Computed values

Q: What does HSE06 hybrid DFT give for tetragonal Li4 Ni1 Zn3 (space group P4/mmm) (remark: doubtful: it includes the strain energy of another functional's geometry)?
A: The formation energy is -0.1 eV per atom.

Q: What does BLYP give for tetragonal Cl5 Cs2 O1 W1 (space group I4mm) (remark: doubtful: it includes the strain energy of another functional's geometry)?
A: The formation energy is -1.8 eV per atom.

Task: estimate the BEEF-vdW result for monoclinic As2 Ba1 Pt1 (space group P2/m).
Answer: formation energy -0.8 eV per atom

Task: estimate the PET-OMAD-S+D3(BJ) (machine-learned potential) result for rhombohedral magnesium gallium selenide (space group R-3m).
Answer: formation energy -0.7 eV per atom

Q: What does r2SCAN-L give for rhombohedral Ag2 Ca1 Ga1 (space group R-3m)?
A: The formation energy is -0.2 eV per atom.

Task: estimate the DFT (PBEsol) result for tetragonal Mg1 O1 Sc1 Y2 (space group P4/mmm).
Answer: formation energy -1.3 eV per atom

Task: estimate the SevenNet-l3i5 (machine-learned potential) result for orthorhombic C4 Si3 Ti1 (space group Pmm2).
Answer: formation energy -0.2 eV per atom

Task: estimate the DFT (PBEsol) result for ScCu2Al3 (space group P6/mmm).
Answer: formation energy -0.3 eV per atom

Task: estimate the rMS-RPBEl result for trigonal In3 Pd2 (space group P-3m1).
Answer: formation energy -0.5 eV per atom
When it is measured, the formation enthalpy is -0.5726 eV/atom (powder, 320 K, liquid-tin solution calorimetry).

Q: What does DFT (PBEsol) give for Ga4Ge2TeSe (space group I-4)?
A: The formation energy is -0.2 eV per atom.

Q: What does r2SCAN meta-GGA give for orthorhombic O4 Sb1 Y1 (space group Cmmm)?
A: The formation energy is -2.6 eV per atom.

Task: estimate the HSE06 hybrid DFT result for orthorhombic Nb2 Pt3 (space group Immm).
Answer: formation energy -0.8 eV per atom